First-principles data

We ran HSE06 hybrid DFT on cubic double perovskite TaYbBa$_{2}$O$_{6}$ and found that its calculated smallest valence-to-conduction band separation at the same k-point is 5.02 eV.
When SrTiO3 (space group I4cm) is calculated with r2SCAN meta-GGA, the calculated smallest valence-to-conduction band separation at the same k-point is 2.37 eV. When SrTiO3 (perovskite, Pm-3m) is measured, the smallest direct gap is 3.75 eV (ellipsometry).